Calculated properties

revTPSS run on B2 RuAl [Pm-3m] finished: formation energy per atom = -0.6 eV/atom; vs measured: formation enthalpy = -120 kJ/mol
revPBE+D3 run on orthorhombic PdS2 [Pbca] finished: formation energy per atom = -0.3 eV/atom; vs measured: formation enthalpy = -81.2 kJ/mol (298 K)
RPBE run on brownmillerite Sr2Co2O5 [Ima2] finished: formation energy per atom = -1.7 eV/atom
r2SCAN run on Zn3P2S8 [P-4n2] finished: formation energy per atom = -0.6 eV/atom
HSE06 run on skutterudite EuRu4Sb12 finished: formation energy per atom = -0.4 eV/atom
r2SCAN run on B2 RuGa [Pm-3m] finished: formation energy per atom = -0.3 eV/atom; vs measured: formation enthalpy = -70.8 kJ/mol (give or take 0.024, by direct synthesis calorimetry)
revPBE run on K3Ta2AsS11 [Cc] (remark: it relaxed far from the starting structure) finished: formation energy per atom = -0.8 eV/atom
PBE run on α-alane (AlH3) finished: formation energy per atom = 0.0 eV/atom; vs measured: formation enthalpy = -2.73 kcal/mol (hexagonal, 298.15 K, decomposition calorimetry)
vdW-DF3-opt2 run on potassium gadolinium fluoride K3GdF6 [P21/c] finished: formation energy per atom = -3.4 eV/atom
AM05 run on CePt intermetallic [Cmcm] finished: formation energy per atom = -0.9 eV/atom; vs measured: formation enthalpy = -207.6 kJ/mol (298 K, high temperature calorimetry)
r²SCAN+D3 run on Pb4FeSb6S14 [P21/c] (remark: D3 may have made this false) finished: formation energy per atom = -0.5 eV/atom
optB86b-vdW run on AuCu3-type UAl3 finished: formation energy per atom = -0.1 eV/atom; vs measured: formation enthalpy = -27.3 kcal/mol (298 K)